Pd3Hg [Pm-3m] | DFT (PBE) | single-crystal elastic constant C44: 53.77 GPa | polycrystalline Poisson's ratio ν (Hill average): 0.391 | polycrystalline P-wave velocity: 3.801 km/s | polycrystalline shear wave velocity: 1.607 km/s | elastic Debye temperature θD: 211.5 K
rhombohedral MgZnSeTe [#160] | PET-OMat-S (machine-learned potential) | single-crystal elastic constant C44: 14.73 GPa | polycrystalline Poisson's ratio ν (Hill average): 0.311 | polycrystalline P-wave velocity: 3.938 km/s | polycrystalline shear wave velocity: 2.061 km/s | elastic Debye temperature θD: 224.9 K
rhombohedral Y3GaO6 [#146] | MACE-MPA-0+D3(BJ) (machine-learned potential) | single-crystal elastic constant C44: 58.31 GPa | polycrystalline Poisson's ratio ν (Hill average): 0.329 | polycrystalline P-wave velocity: 6.431 km/s | polycrystalline shear wave velocity: 3.247 km/s | elastic Debye temperature θD: 457.4 K
hexagonal Pd2Ga [#189] | PET-OMat-S (machine-learned potential) | single-crystal elastic constant C44: 59.24 GPa | polycrystalline Poisson's ratio ν (Hill average): 0.368 | polycrystalline P-wave velocity: 4.378 km/s | polycrystalline shear wave velocity: 2.000 km/s | elastic Debye temperature θD: 271.5 K
tetragonal NiCdInZn [#99] | MACE-MPA-0 (machine-learned potential) | single-crystal elastic constant C44: 35.49 GPa | polycrystalline Poisson's ratio ν (Hill average): 0.420
trigonal magnesium germanium nitride [#156] | PET-OMat-S (machine-learned potential) | single-crystal elastic constant C44: 57.48 GPa
tetragonal Sr2ZrHfO6 [#99] | MACE-MPA-0 (machine-learned potential) | single-crystal elastic constant C44: 36.08 GPa | polycrystalline Poisson's ratio ν (Hill average): 0.312 | polycrystalline P-wave velocity: 6.022 km/s | polycrystalline shear wave velocity: 3.149 km/s | elastic Debye temperature θD: 429.4 K
rhombohedral ordered AlP0.5As0.5 [#160] | PET-OMat-S+D3(BJ) (machine-learned potential) | single-crystal elastic constant C44: 37.67 GPa | polycrystalline Poisson's ratio ν (Hill average): 0.276 | estimated Vickers hardness (empirical correlation): 6.436 GPa | polycrystalline P-wave velocity: 6.678 km/s | polycrystalline shear wave velocity: 3.713 km/s | elastic Debye temperature θD: 443.0 K
BiTiO3 [R3m] | MACE-MPA-0 (machine-learned potential) | single-crystal elastic constant C44: 45.34 GPa | polycrystalline Poisson's ratio ν (Hill average): 0.308 | polycrystalline P-wave velocity: 4.700 km/s | polycrystalline shear wave velocity: 2.474 km/s | elastic Debye temperature θD: 349.2 K
rhombohedral ZrHfSiN [#160] | PET-MAD-S 1.6 (machine-learned potential) | single-crystal elastic constant C44: 88.30 GPa | polycrystalline Poisson's ratio ν (Hill average): 0.277 | polycrystalline P-wave velocity: 5.731 km/s | polycrystalline shear wave velocity: 3.185 km/s | elastic Debye temperature θD: 425.4 K
cubic TiCoBi [#216] | DFT (PBEsol) | single-crystal elastic constant C44: 50.62 GPa | polycrystalline Poisson's ratio ν (Hill average): 0.307 | polycrystalline P-wave velocity: 4.727 km/s | polycrystalline shear wave velocity: 2.494 km/s | elastic Debye temperature θD: 319.5 K
trigonal Au3Bi3In2Sn [#156] | SevenNet-0 (machine-learned potential) | single-crystal elastic constant C44: 8.33 GPa
tetragonal Sr2RuTaO6 [#123] | MACE-MPA-0 (machine-learned potential) | single-crystal elastic constant C44: 56.60 GPa
rhombohedral SnGeSSe [#160] | PET-OMAD-S (machine-learned potential) | single-crystal elastic constant C44: 38.17 GPa | polycrystalline Poisson's ratio ν (Hill average): 0.264 | polycrystalline P-wave velocity: 3.796 km/s | polycrystalline shear wave velocity: 2.149 km/s | elastic Debye temperature θD: 250.9 K
rhombohedral LuAl2GaO6 [#146] | SevenNet-l3i5 (machine-learned potential) | single-crystal elastic constant C44: 79.76 GPa | polycrystalline Poisson's ratio ν (Hill average): 0.297 | polycrystalline P-wave velocity: 6.813 km/s | polycrystalline shear wave velocity: 3.664 km/s | elastic Debye temperature θD: 561.9 K
hexagonal Ta2Ga [#194] | MACE-MPA-0 (machine-learned potential) | single-crystal elastic constant C44: 50.05 GPa | polycrystalline Poisson's ratio ν (Hill average): 0.346 | polycrystalline P-wave velocity: 4.587 km/s | polycrystalline shear wave velocity: 2.227 km/s | elastic Debye temperature θD: 289.8 K
GdCo2GeSi [I4mm] | MACE-MPA-0 (machine-learned potential) | single-crystal elastic constant C44: 88.91 GPa
trigonal ordered HgSe0.75Te0.25 [#156] | Stillinger-Weber (force field) | single-crystal elastic constant C44: 15.67 GPa | polycrystalline Poisson's ratio ν (Hill average): 0.343 | polycrystalline P-wave velocity: 2.929 km/s | polycrystalline shear wave velocity: 1.431 km/s | elastic Debye temperature θD: 154.9 K
trigonal Al4Te2SeS [#156] | SevenNet-l3i5+D3(BJ) (machine-learned potential) | single-crystal elastic constant C44: 5.39 GPa | polycrystalline Poisson's ratio ν (Hill average): 0.320
rhombohedral HfSiC2 [#160] | PET-MAD-S 1.6 (machine-learned potential) | single-crystal elastic constant C44: 31.80 GPa | polycrystalline Poisson's ratio ν (Hill average): 0.325 | polycrystalline P-wave velocity: 5.748 km/s | polycrystalline shear wave velocity: 2.928 km/s | elastic Debye temperature θD: 414.4 K
fluorite-type PtSn2 [#225] | DFT (PBEsol) | single-crystal elastic constant C44: 23.46 GPa | polycrystalline Poisson's ratio ν (Hill average): 0.369 | polycrystalline P-wave velocity: 3.616 km/s | polycrystalline shear wave velocity: 1.647 km/s | elastic Debye temperature θD: 193.4 K
tetragonal YSc4InN6 [#99] | PET-OMat-S (machine-learned potential) | single-crystal elastic constant C44: 125.2 GPa
Fe [Fm-3m] | DFT (PBEsol) (remark: doubtful) | single-crystal elastic constant C44: 270.1 GPa | polycrystalline Poisson's ratio ν (Hill average): 0.249 | polycrystalline P-wave velocity: 7.862 km/s | polycrystalline shear wave velocity: 4.542 km/s | elastic Debye temperature θD: 696.9 K; vs measured: Fe (Im-3m): Poisson's ratio = 0.29 (Armco iron), longitudinal speed of sound = 5.85 km/s (293 K, isotropic solid), Debye temperature = 470 K (compiled low-temperature limit); Fe (cubic): transverse speed of sound = 3.23 km/s (0 K)
rhombohedral Mn2ZrSnO6 [#146] | rigid-ion Morse (force field) | single-crystal elastic constant C44: 106.5 GPa | polycrystalline Poisson's ratio ν (Hill average): 0.275 | polycrystalline P-wave velocity: 7.155 km/s | polycrystalline shear wave velocity: 3.989 km/s | elastic Debye temperature θD: 576.3 K
tetragonal In3N2As [#119] | PET-OMAD-S (machine-learned potential) | single-crystal elastic constant C44: 40.34 GPa | polycrystalline Poisson's ratio ν (Hill average): 0.361 | estimated Vickers hardness (empirical correlation): 4.422 GPa | polycrystalline P-wave velocity: 4.556 km/s | polycrystalline shear wave velocity: 2.127 km/s | elastic Debye temperature θD: 266.6 K
tetragonal PbYGaO4 [#107] | MACE-MPA-0+D3(BJ) (machine-learned potential) | single-crystal elastic constant C44: 80.58 GPa
hexagonal Ta2NbP3 [#190] | PET-OMat-S (machine-learned potential) | single-crystal elastic constant C44: 71.36 GPa
wurtzite aluminium arsenide [#186] | PET-OMAD-S (machine-learned potential) | single-crystal elastic constant C44: 29.52 GPa | polycrystalline Poisson's ratio ν (Hill average): 0.285 | estimated Vickers hardness (empirical correlation): 5.333 GPa | polycrystalline P-wave velocity: 5.636 km/s | polycrystalline shear wave velocity: 3.091 km/s | elastic Debye temperature θD: 361.4 K; vs measured: AlAs (F-43m): Poisson's ratio = 0.27, longitudinal speed of sound = 5.7 km/s (approximate, derived from GaAs/AlAs superlattice line frequencies with elastic model, along growth axis, Raman folded acoustic phonons); AlAs (sphalerite, F-43m): microindentation hardness = 5 GPa (50 g load), Debye temperature = 417 K
trigonal Cd2HgTe3 [#156] | DFT (LDA) | single-crystal elastic constant C44: 12.16 GPa | polycrystalline Poisson's ratio ν (Hill average): 0.357 | polycrystalline P-wave velocity: 3.103 km/s | polycrystalline shear wave velocity: 1.463 km/s | elastic Debye temperature θD: 151.8 K
hexagonal CoAgCu2 [#191] | MACE-MPA-0 (machine-learned potential) | single-crystal elastic constant C44: 26.19 GPa | polycrystalline Poisson's ratio ν (Hill average): 0.327 | polycrystalline P-wave velocity: 4.272 km/s | polycrystalline shear wave velocity: 2.164 km/s | elastic Debye temperature θD: 283.0 K
rhombohedral PtGeSTe [#160] | PET-OMat-S (machine-learned potential) | single-crystal elastic constant C44: 37.73 GPa | polycrystalline Poisson's ratio ν (Hill average): 0.342 | polycrystalline P-wave velocity: 3.474 km/s | polycrystalline shear wave velocity: 1.704 km/s | elastic Debye temperature θD: 207.6 K
tetragonal ordered SnTe0.5Se0.5 [#123] | rev-vdW-DF2 | single-crystal elastic constant C44: 15.25 GPa | polycrystalline Poisson's ratio ν (Hill average): 0.248 | polycrystalline P-wave velocity: 3.674 km/s | polycrystalline shear wave velocity: 2.127 km/s | elastic Debye temperature θD: 226.3 K